[MACE-MPA-0 (machine-learned potential)] Fe2MnNi3 (P2/m) (remark: without LO-TO splitting): highest optical phonon frequency at Γ = 269 cm⁻¹
[PET-OMat-S (machine-learned potential)] In2Al4PAs5 (P3m1) (remark: without LO-TO splitting): highest optical phonon frequency at Γ = 356 cm⁻¹
[GFN1-xTB (tight binding)] famatinite-type Ga0.75Al0.25As (remark: without LO-TO splitting): highest optical phonon frequency at Γ = 323 cm⁻¹
[PET-OMat-S (machine-learned potential)] ordered W0.5Mo0.5 (Cmmm) (remark: without LO-TO splitting): highest optical phonon frequency at Γ = 240 cm⁻¹
[DFT (PBE)] boron nitride (BN), isolated sheet, +1.2% uniaxial strain along a shortest lattice vector (remark: without LO-TO splitting): highest optical phonon frequency at Γ = 1329 cm⁻¹
[SevenNet-l3i5 (machine-learned potential)] CsScF4 (I-4m2) (remark: without LO-TO splitting): highest optical phonon frequency at Γ = 562 cm⁻¹
[PET-OMAD-S (machine-learned potential)] Hf2NbSi4V (Pmmm) (remark: without LO-TO splitting): highest optical phonon frequency at Γ = 391 cm⁻¹
[MACE-MPA-0+D3(BJ) (machine-learned potential)] GaLuO3 (R32) (remark: without LO-TO splitting): highest optical phonon frequency at Γ = 627 cm⁻¹
[vdW-DF] hcp zinc (P63/mmc), +2.25% biaxial strain in the (11-20) plane, other dimensions held (remark: without LO-TO splitting): highest optical phonon frequency at Γ = 146 cm⁻¹ [measured: unstrained Zn (hcp, P63/mmc): highest zone-centre phonon = 4.57 THz (80 K, Γ3+ mode)]
[r2SCAN meta-GGA] rock-salt potassium fluoride, +1.6% biaxial strain in the (001) plane (remark: without LO-TO splitting): highest optical phonon frequency at Γ = 209 cm⁻¹ [measured: unstrained KF (Fm-3m): highest zone-centre phonon = 185.8 cm⁻¹]
[PET-MAD-S 1.6 (machine-learned potential)] GeLi6S8W (P-42m) (remark: without LO-TO splitting): highest optical phonon frequency at Γ = 478 cm⁻¹
[GFN1-xTB (tight binding)] ordered CuCl0.5I0.5 (P3m1) (remark: without LO-TO splitting): highest optical phonon frequency at Γ = 233 cm⁻¹